Computed values

We ran r2SCAN on AuInBi (P4/nmm) (remark: doubtful) and found that its electronic DOS in a window of about ±0.2 eV centered on the Fermi energy is 0.389 states/eV per atom.

We ran PBEsol on Mg4Sc (I4/m) and found that its formation enthalpy is 0.0 eV atom⁻¹.

When AlBaGeH (P3m1) (ε_biax = -2% in the (0001) plane) is calculated with PBEsol on HSE06 bands + spin-orbit coupling, the direction-averaged μe at 300 K is 114.3 cm²/Vs, the average electron mobility in the strained plane at 300 K is 148.0 cm²/Vs, the out-of-plane component of the electron mobility μn under in-plane strain (300 K) is 46.85 cm²/Vs, the p-type carrier mobility at 300 K (orientational average) is 271.7 cm²/Vs, the μh (strain-plane average, 300 K) is 369.9 cm²/Vs and the hole mobility μ⊥ at 300 K (perpendicular to the strain plane) is 75.28 cm²/Vs.

When antifluorite K2S is calculated with PBEsol, the theoretical bandgap is 2.4 eV.

We ran PBEsol on cubic SrF2 (Fm-3m) (-2.4% biaxial strain in the (001) plane) and found that its strain energy is 8.962 meV/atom and its average in-plane stress (σxx + σyy)/2 (tensile > 0) is -3.464 GPa.

When Al2RuTi (F-43m) is calculated with PBE, the hole effective mass mh* harmonically averaged over directions is 0.605 m_e.

We ran PBEsol on GaInN2 (R-3m) (on the lattice of ScInN2) and found that its mean nearest-neighbour (NN) spacing is 2.250 Å and its ⟨dNN⟩ (Ga site, 6-fold coordination) is 2.217 Å.

We ran B3PW91 on half-Heusler SnPdTi and found that its theoretical bandgap is 1.3 eV.

We ran PBE on hcp Sn (P63/mmc) and found that its volume per atom is 28 Å3/atom. In experiments on Sn (I41/amd), the volume is 27.06 Å³/atom (298 K, diffraction).

When Ag2O (P-3m1) (fixed Ti2O cell) is calculated with PBEsol, the mean nearest-neighbour (NN) spacing is 2.197 Å and the ⟨dNN⟩ (Ag site, 3-fold coordination) is 2.197 Å.

When TaZr3C4 (Pm-3m) is calculated with PBE, the formation enthalpy is -0.9 eV atom⁻¹.

We ran LDA on Al2CuRh (P4/mmm) and found that its incompressibility is 176 GPa.